Computed values

Au2RbPO4 [I-42d] | r2SCAN | mean atomic volume 29.6 Å³/atom
double perovskite GaAgCs2Br6 | r2SCAN+rVV10 | mean atomic volume 30.9 Å³/atom
TaTiC2 [P6_3/mmc] | r2SCAN | mean atomic volume 10.6 Å³/atom
CaCd2(O2)3 [Pbca] | r2SCAN0 | mean atomic volume 12.5 Å³/atom
Be2PH [Pm] | r2SCAN+rVV10 | mean atomic volume 11.0 Å³/atom
Mg2HgZnSb4 [Pc] | r2SCAN | mean atomic volume 27.7 Å³/atom
Y2O2(CO3) [Cmcm] | r2SCAN | mean atomic volume 12.1 Å³/atom
CuErO2 [P2/c] | r2SCAN+U | mean atomic volume 14.0 Å³/atom
AlVFe2 [P4/mmm] | r2SCAN | mean atomic volume 11.4 Å³/atom
Sn33AuBa3 [R3m] | r2SCAN | mean atomic volume 38.3 Å³/atom
AgCs3 [Cmcm] | r2SCAN | mean atomic volume 85.7 Å³/atom
V2CrAlO8 [P-1] | r2SCAN+U | mean atomic volume 10.9 Å³/atom
Ga2HgTe2 [P-6m2] | r2SCAN+rVV10 | mean atomic volume 31.3 Å³/atom
antiferroelectric lead zirconium oxide | r2SCAN | mean atomic volume 14.4 Å³/atom [observed: volume 14.25 Å³/atom (300 K, diffraction)]
Pd3S4 [Pm-3n] | r2SCAN | mean atomic volume 20.0 Å³/atom
In2HgSe2 [P-3m1] | r2SCAN+rVV10 | mean atomic volume 30.3 Å³/atom